trigonal copper indium oxide (CuInO₂) (P3m1, #156) was studied in MACE-MPA-0 (machine-learned potential), where its mean atomic volume equals 14.5 Å3/atom. Experimentally, CuInO2 (R-3m) has a volume of 13.60 Å³/atom (diffraction).